1. orthorhombic cesium lead bromide: DFT (LDA) (remark: it relaxed far from the starting structure) elastic stiffness constant C33 17.4 GPa, elastic stiffness constant C44 6.1 GPa, elastic stiffness constant C66 7.8 GPa
2. SmAlO3 (Pnma): optB88-vdW elastic stiffness constant C33 379 GPa, elastic stiffness constant C44 140 GPa, elastic stiffness constant C66 144 GPa
3. rock-salt hafnium nitride: DFT-HSE06 elastic stiffness constant C33 620 GPa, elastic stiffness constant C44 131 GPa, elastic stiffness constant C66 131 GPa; vs experimental value: C44 = 150 GPa (295 K, neutron scattering)
4. beta-GaS (P63/mmc): rev-vdW-DF2 elastic stiffness constant C33 35.9 GPa, elastic stiffness constant C44 10.0 GPa, elastic stiffness constant C66 40.6 GPa; vs experimental value: C33 = 36 GPa (295 K, ultrasound), C44 = 12 GPa (single crystal), C66 = 44.3 GPa (Brillouin scattering by Polian et al.)
5. MnP-type chromium arsenide: r2SCANh elastic stiffness constant C33 146 GPa, elastic stiffness constant C44 98.8 GPa, elastic stiffness constant C66 56.6 GPa
6. cubic cesium lead chloride (Pm-3m, No. 221): DFT-HSE06 elastic stiffness constant C33 51.8 GPa, elastic stiffness constant C44 5.4 GPa, elastic stiffness constant C66 5.4 GPa; vs experimental value: C44 = 5.04 GPa (by ultrasound)
7. ZnTe (F-43m): DFT-HSE06 elastic stiffness constant C33 68.6 GPa, elastic stiffness constant C44 32.1 GPa, elastic stiffness constant C66 32.1 GPa; vs experimental value: C44 = 31.2 GPa (300 K)
8. europium iron garnet (Eu3Fe5O12): r2SCAN+U elastic stiffness constant C33 257 GPa, elastic stiffness constant C44 69.7 GPa, elastic stiffness constant C66 69.7 GPa; vs experimental value: C44 = 76.2 GPa (garnet)
9. antifluorite diberyllium boride: SCAN elastic stiffness constant C33 268 GPa, elastic stiffness constant C44 141 GPa, elastic stiffness constant C66 141 GPa
10. ZrGeO4 (I41/a): B3LYP elastic stiffness constant C33 290 GPa, elastic stiffness constant C44 75.9 GPa, elastic stiffness constant C66 115 GPa
11. Ni3V2O8 (Cmce): revPBE+D3 (remark: D3 may have made this false) elastic stiffness constant C33 223 GPa, elastic stiffness constant C44 58.8 GPa, elastic stiffness constant C66 61.7 GPa
12. gamma-copper(I) bromide: PBE+D3 elastic stiffness constant C33 58.4 GPa, elastic stiffness constant C44 16.2 GPa, elastic stiffness constant C66 16.2 GPa; vs experimental value: C44 = 14.7 GPa
13. garnet-type Co3Al2Si3O12: revPBE+D3 (remark: D3 may have made this false) elastic stiffness constant C33 292 GPa, elastic stiffness constant C44 85.9 GPa, elastic stiffness constant C66 85.9 GPa
14. perovskite potassium magnesium fluoride (Pm-3m, No. 221): DFT-PBE elastic stiffness constant C33 121 GPa, elastic stiffness constant C44 43.7 GPa, elastic stiffness constant C66 43.7 GPa; vs experimental value: C44 = 49.83 GPa
15. fluorite-type strontium chloride: BLYP elastic stiffness constant C33 63.1 GPa, elastic stiffness constant C44 7.3 GPa, elastic stiffness constant C66 7.3 GPa; vs experimental value: C44 = 9.45 GPa (fluorite, single crystal, 300 K, ultrasonic)
16. hexagonal lanthana (P-3m1, No. 164): AM05 elastic stiffness constant C33 130 GPa, elastic stiffness constant C44 61.4 GPa, elastic stiffness constant C66 41.9 GPa